We ran PBEsol on ordered CdS$_{0.2}$Te$_{0.8}$ (R3m, #160) (-1.6% [1-100] uniaxial strain) and found that its lowest zone-center optical phonon frequency (negative if imaginary) is 20.34 1/cm. We ran PBEsol on NbPd$_{4}$ (I4/m, #87) and found that its V/N is 14.9 Å^3/atom. When AgAu5In (Cm) is calculated with r2SCAN, the electronic density of states near the Fermi level (within about 0.4 eV) is 0.270 states/eV per atom, the ω$_{max}$(Γ) of the simulation cell is 132.6 1/cm and the alloy formation enthalpy from the C2/m parent compounds Ag$_{6}$In and Au$_{6}$In is -34.68 meV/atom. When Zn$_{3}$TeS$_{2}$ (I2$_{1}$2$_{1}$2$_{1}$, #24) is calculated with PBEsol, the lowest zone-center optical phonon frequency (negative if imaginary) is 44.40 1/cm. In the lab, unstrained NbS (P63/mmc) shows a volume of 15.42 Å³/atom (diffraction). When NiAs-type NbS (P6$_{3}$/mmc, #194) (-1% [1-100] uniaxial strain) is calculated with PBEsol, the V/N is 15.1 Å^3/atom. We ran r2SCAN on Ca3AlN3 (P4/mmm) (+1% uniaxial strain along [001]) and found that its V/N is 16.3 Å^3/atom. Experiment gives ZrCo2Sn (AlCu2Mn type, Fm-3m) a density of 8.99 g/cm³ (X-ray density). When ZrCo$_{2}$Sn (I4/mmm, #139) is calculated with r2SCAN, the a is 4.427 angstrom, the unit-cell parameter c is 6.263 angstrom, the ρ$_{calc}$ is 8.870 g cm⁻³, the nearest-neighbor distance averaged over all atoms is 2.711 angstrom and the mean interatomic distance between zirconium and its 8 nearest neighbouring atoms is 2.711 angstrom. We ran rVV10 on ScBiO$_{2}$I$_{2}$ (P4mm, #99) and found that its electron band mass is 0.26 m_e.